Simulation summary

## diamond-cubic Ge [Fd-3m]
vdW-DF-cx results
isotropic shear modulus: 48.1 GPa
isotropic Young's modulus: 116 GPa
isotropic Poisson's ratio: 0.209
elastic constant C11: 113 GPa
elastic constant C12: 43.4 GPa
elastic constant C13: 43.4 GPa
experiment: shear modulus = 56.46 GPa, Young's modulus = 132 GPa, Poisson's ratio = 0.273 (300 K), C11 = 128.8 GPa (300 K), C12 = 48.3 GPa (single crystal, 298 K)

## ferroelectric lithium metaniobate
rVV10 results
isotropic shear modulus: 64.3 GPa
isotropic Young's modulus: 163 GPa
isotropic Poisson's ratio: 0.263
elastic constant C11: 199 GPa
elastic constant C12: 64.5 GPa
elastic constant C13: 69.8 GPa
experiment: shear modulus = 68 GPa, Young's modulus = 170 GPa, Poisson's ratio = 0.261 (trigonal, single crystal, 298 K, Hill average of single-crystal constants, adiabatic, ultrasonic pulse), C11 = 202 GPa (single crystal, 298 K), C12 = 54 GPa (trigonal, single crystal, 298 K, adiabatic), C13 = 75 GPa (single crystal)

## fluorite europous fluoride
revPBE results
isotropic shear modulus: 26.9 GPa
isotropic Young's modulus: 69.7 GPa
isotropic Poisson's ratio: 0.296
elastic constant C11: 102 GPa
elastic constant C12: 34.3 GPa
elastic constant C13: 34.3 GPa
experiment: shear modulus = 30.79 GPa (fluorite, single crystal, 300 K, Hill average of single-crystal constants, ultrasonic pulse), Poisson's ratio = 0.294 (fluorite, 300 K, Hill average, ultrasonic pulse), C11 = 121.6 GPa (fluorite, single crystal, 77 K, ultrasonic), C12 = 50.1 GPa (fluorite, single crystal, 77 K, ultrasonic)

## B2 nickel monoaluminide [#221]
LAK results
isotropic shear modulus: 78.3 GPa
isotropic Young's modulus: 203 GPa
isotropic Poisson's ratio: 0.298
elastic constant C11: 215 GPa
elastic constant C12: 144 GPa
elastic constant C13: 144 GPa
experiment: shear modulus = 71.5 GPa (B2, 298 K), Young's modulus = 188 GPa (B2, polycrystal, 298 K, stoichiometric), Poisson's ratio = 0.313 (polycrystal, 295 K), C11 = 211.5 GPa (B2), C12 = 143 GPa (B2, single crystal, 298 K)

## scheelite lithium yttrium tetrafluoride
PBE results
isotropic shear modulus: 32.6 GPa
isotropic Young's modulus: 85.8 GPa
isotropic Poisson's ratio: 0.316
elastic constant C11: 117 GPa
elastic constant C12: 49.3 GPa
elastic constant C13: 56.5 GPa
experiment: shear modulus = 32 GPa, Young's modulus = 75 GPa (tetragonal, single crystal, 300 K), Poisson's ratio = 0.33 (laser rod material), C11 = 121 GPa (tetragonal, single crystal, 298 K), C12 = 60.9 GPa (single crystal), C13 = 52.6 GPa (ultrasonic)

## hexagonal lutetium manganite [#185]
r²SCANh results
isotropic shear modulus: 83.6 GPa
isotropic Young's modulus: 218 GPa
isotropic Poisson's ratio: 0.300
elastic constant C11: 248 GPa
elastic constant C12: 128 GPa
elastic constant C13: 135 GPa

## EuMnO3 [Pnma]
BLYP results
isotropic shear modulus: 66.0 GPa
isotropic Young's modulus: 172 GPa
isotropic Poisson's ratio: 0.306
elastic constant C11: 203 GPa
elastic constant C12: 110 GPa
elastic constant C13: 95.6 GPa

## jamesonite (FePb<sub>4</sub>Sb<sub>6</sub>S<sub>14</sub>)
r²SCAN+D3 results
isotropic shear modulus: 17.6 GPa
isotropic Young's modulus: 45.3 GPa
isotropic Poisson's ratio: 0.290
elastic constant C11: 54.1 GPa
elastic constant C12: 21.6 GPa
elastic constant C13: 31.3 GPa

## α-tungsten monoboride [#141]
r²SCAN0 results
isotropic shear modulus: 248 GPa
isotropic Young's modulus: 614 GPa
isotropic Poisson's ratio: 0.235
elastic constant C11: 655 GPa
elastic constant C12: 254 GPa
elastic constant C13: 241 GPa
experiment: WB (β, orthorhombic Bf CrB-type, Cmcm): Young's modulus = 608 GPa

## indium monoarsenide
MS2 results
isotropic shear modulus: 27.4 GPa
isotropic Young's modulus: 70.6 GPa
isotropic Poisson's ratio: 0.290
elastic constant C11: 79.4 GPa
elastic constant C12: 44.2 GPa
elastic constant C13: 44.2 GPa
experiment: shear modulus = 30.5 GPa (isotropic average), Young's modulus = 74 GPa, Poisson's ratio = 0.282 (isotropic average of measured elastic constants), C11 = 83.29 GPa (zincblende, 298 K, n-type, ultrasound), C12 = 45.3 GPa (cubic ZnS structure)

## Ti2AlN [P63/mmc]
RPBE results
isotropic shear modulus: 114 GPa
isotropic Young's modulus: 272 GPa
isotropic Poisson's ratio: 0.194
elastic constant C11: 298 GPa
elastic constant C12: 63.4 GPa
elastic constant C13: 84.0 GPa
experiment: shear modulus = 120 GPa (speed of sound), Young's modulus = 285 GPa (polycrystal, resonant ultrasound spectroscopy), Poisson's ratio = 0.18 (MAX phase, hexagonal)

## half-Heusler TiNiSn [F-43m]
PBE0 results
isotropic shear modulus: 78.4 GPa
isotropic Young's modulus: 199 GPa
isotropic Poisson's ratio: 0.268
elastic constant C11: 252 GPa
elastic constant C12: 88.9 GPa
elastic constant C13: 88.9 GPa
experiment: shear modulus = 67.5 GPa (half-Heusler, isotropic polycrystal, printed as c44, RUS), Young's modulus = 171.6 GPa (half-Heusler, polycrystal, hot-pressed, RUS), Poisson's ratio = 0.271 (half-Heusler, polycrystal, RUS)